DFT results

formula & symmetry & system & functional & remark & result & experiment \\
\hline
KTaO3 & Pm-3m & Ba substituting for K, 25% Ba & GGA-PBE & - & calculated largest spacing between adjacent energy levels near the Fermi level 2.220 eV; calculated E_LUMO − E_HOMO 0.000 eV & undoped KTaO3 (perovskite, Pm-3m): band gap = 3.5 eV \\
Mo2ZrN3 & Cmc21 & - & BLYP & - & electronic density of states near the Fermi level (within about 0.4 eV) 0.318 states/eV per atom & - \\
Ga4PtRhLi2 (10-10) surface & R-3m & t_film = 5.0 Å & GGA-PBE & - & mean nearest-neighbour (NN) spacing 2.567 Å; distance between the top and bottom atomic planes of the slab 4.528 Å; closest atom–atom distance 2.460 Å & - \\
ordered Cd0.5Hg0.5Te & P-4m2 & neutral antisite mercury on the cadmium sublattice, supercell of 32 atoms & GGA-PBEsol & - & mean radial displacement of the defect's first coordination shell (positive outward) 0.006 Å; maximum displacement of a host atom from its unrelaxed position 0.006 Å & - \\
tetragonal iron telluride & - & two-dimensional (2D) nanosheet, 1 monolayer & PBE+D3(BJ) & - & largest atomic spin magnetic moment 1.933 μ_B & - \\
marcasite iron disulfide & Pnnm & antimony on the sulfur site, 1 out of 16 & r²SCAN & doubtful: it includes the strain energy of another functional's geometry & energy of substitution 2.15 eV & - \\
chalcopyrite copper gallium diselenide (110) surface & - & t_film = 5.9 Å & PBE+D3(BJ) & doubtful: it includes the strain energy of another functional's geometry & surface energy γ 0.57 J/m² & - \\
SnNaP & P63mc & - & HSE06@PBE & - & calculated lowest direct bandgap 2.062 eV & - \\
LiNbO3-type FeInO3 & - & - & AM05 & not the ground state & electronic density of states near the Fermi level (within about 0.4 eV) 0.533 states/eV per atom; DOS spin polarization near EF -54.46 %; largest atomic spin magnetic moment 3.939 μ_B & - \\
ordered K0.5Rb0.5Au (110) surface & Fm-3m & t_film = 5.8 Å & GGA-PBE & - & surface energy γ 0.15 J/m² & - \\
Mg3CdHg2Zn2Te8 & C2 & - & HSE06@PBE & - & calculated electronic band gap 1.66 eV & - \\
Ce2NAs (11-20) surface & R-3m & t_film = 5.6 Å & r²SCAN & doubtful & electronic density of states near the Fermi level (within about 0.2 eV) 2.527 states/eV per atom & - \\
Zn4MgSeTe4 (100) surface & Imm2 & t_film = 8.7 Å & GGA-PBE & - & ionisation energy 5.36 eV & - \\
Sb2SeTe2 & - & phosphorus on the selenium site in a sheet, 25% P-doped & GGA-PBE & doubtful & total magnetic moment per cell 0.150 μ_B; largest atomic spin magnetic moment 0.009 μ_B & - \\
Hg2CdSeTe2 & P3m1 & sulfur on the selenium site, 1 out of 4 & MACE-MPA-0 (machine-learned potential) & - & energy of substitution 0.27 eV & - \\
1T-titanium disulfide & P-3m1 & nitrogen on the sulfur site, doped at 1 in 18, biaxially strained by +1.5% in the (0001) plane & PBE+D3(BJ) & - & energy of substitution 1.23 eV & - \\
trigonal tellurium (0001) surface & P3121 & t_film = 10.0 Å & GGA-PBE & - & work function 4.48 eV & Te (P3121): work function = 4.8 eV (approximate value) \\
ZnBe3STe2Se & Cm & - & MACE-MPA-0+D3(BJ) (machine-learned potential) & - & bulk modulus 72 GPa & - \\
Fe7Ru & Im-3m & neutral Fe vacancy (next to 8 Fe), 32-atom cell & GGA-PBEsol & - & mean radial displacement of the defect's first coordination shell (positive outward) -0.063 Å; maximum displacement of a host atom from its unrelaxed position 0.063 Å & - \\
ordered Mg0.2Zn0.8O (110) surface & I4/mmm & t_film = 8.5 Å & GGA-PBEsol & - & electron affinity χ 3.89 eV & Mg0.2Zn0.8O (P63mc): electron affinity = 3.7 eV (film, UPS and UV-vis Tauc gap) \\
TiCs2BrICl4 (100) surface & I4mm & t_film = 14.8 Å & B3LYP & - & calculated lowest direct bandgap 2.749 eV & - \\
SnGe2Si3N8 & Pm & - & PBEsol+D3(BJ) & - & calculated largest spacing between adjacent energy levels near the Fermi level 2.325 eV; calculated E_LUMO − E_HOMO 2.325 eV & - \\
ordered NbAs0.5P0.5 & Imm2 & - & GGA-PBEsol & - & volume 16.3 Å³/atom & - \\
Zr3N2 & R-3c & tin on the zirconium site, 8.33% Sn-doped & GGA-PBE & - & electronic density of states near the Fermi level (within about 0.4 eV) 0.470 states/eV per atom & - \\
α-quartz SiO2 & P3121 & (0001) surface, 7.3 Å film & r²SCAN & doubtful: it includes the strain energy of another functional's geometry & surface energy γ 2.57 J/m² & SiO2 (quartz, P3121): mean surface energy = 0.78 J/m² (powder) \\
Fe2WHf (110) surface & P4/mmm & t_film = 6.4 Å & MACE-MPA-0 (machine-learned potential) & - & surface energy γ 2.22 J/m² & - \\
Ta2W2Mo & Cm & (010) surface, 9.0 Å film & WC & - & work function 4.75 eV & - \\
Sn2Ni2ZrHf (11-20) surface & R3m & t_film = 6.4 Å & GGA-PBE & - & work function 3.90 eV & - \\
C54 titanium disilicide (100) surface & Fddd & t_film = 6.0 Å & PET-MAD-S 1.6 (machine-learned potential) & - & surface energy γ 2.16 J/m² & - \\
MoPtS3Se & Pm & sheet, 1 layer & optB88-vdW & - & calculated lowest direct bandgap 0.319 eV & - \\
spinel cadmium chromite & - & aluminum on the cadmium site, 1 out of 4 & SCAN & doubtful: the moment doesn't fit the electron count, so bands are partly filled on this k-mesh & total magnetic moment per cell 24.16 μ_B; largest atomic spin magnetic moment 2.894 μ_B & - \\
Ga2InAs2Sb (11-20) surface & P3m1 & t_film = 8.4 Å & DFT-LDA & - & ionisation energy 4.86 eV & - \\